First-principles data

Q: What does PBEsol give for tetragonal BiCdSrF (P4/nmm, No. 129) (-1% [110] uniaxial strain)?
A: The atomic volume is 23.8 Å^3/atom.

Q: What does HISS give for cubic CuPdLaY (F-43m, No. 216)?
A: The atomic volume is 23.4 Å^3/atom.

Q: What does PBEsol give for trigonal Mg2Ag2Sr3P4 (P-3m1, No. 164) (ε_biax = +1% in the (10-10) plane)?
A: The atomic volume is 23.0 Å^3/atom.

Q: What does r2SCAN give for cubic TlLi3 (Fm-3m, No. 225) (ε_biax = +0.5% in the (111) plane)?
A: The atomic volume is 18.5 Å^3/atom.
Measurements on unstrained TlLi3 (Fm-3m) find a volume of 18.55 Å³/atom (diffraction).

Q: What does r2SCAN give for Mn2NiSn (F-43m) (remark: not the ground state)?
A: The atomic volume is 15.2 Å^3/atom.

Q: What does PBEsol give for orthorhombic Zn3PbTe2Se2 (Cmm2, No. 35)?
A: The atomic volume is 27.3 Å^3/atom.

Task: estimate the SevenNet-0 (machine-learned potential) result for L21 InPt2Sc.
Answer: atomic volume 18.0 Å^3/atom

Task: estimate the HSE06 result for rhombohedral Ni2PdCo (R3m, No. 160) (ε_biax = -1.2% in the (0001) plane).
Answer: atomic volume 12.9 Å^3/atom

Task: estimate the r2SCAN result for orthorhombic Cu5Ti (Cmmm, No. 65).
Answer: atomic volume 12.3 Å^3/atom

Q: What does SCAN+rVV10 give for zircon scandium vanadate?
A: The atomic volume is 11.7 Å^3/atom.
When it is measured, the volume is 11.79 Å³/atom (296 K, diffraction).

Q: What does PBEsol give for Al2Se5 (I4/m)?
A: The atomic volume is 23.6 Å^3/atom.

Task: estimate the r2SCAN result for trigonal Al5InN6 (P3m1, No. 156).
Answer: atomic volume 11.2 Å^3/atom

Task: estimate the CHGNet 0.3.0 (machine-learned potential) result for rhombohedral GaIn2Y2N5 (R-3m, No. 166) (ε_biax = -0.75% in the (10-10) plane).
Answer: atomic volume 13.0 Å^3/atom

Q: What does PBEsol give for cubic Cd4Te3Se (P-43m, No. 215)?
A: The atomic volume is 32.7 Å^3/atom.

Task: estimate the PBEsol result for monoclinic Bi2Ba2O2S3 (C2/m, No. 12).
Answer: atomic volume 24.0 Å^3/atom

Q: What does PBEsol give for CsSrAs (P4/nmm)?
A: The atomic volume is 39.8 Å^3/atom.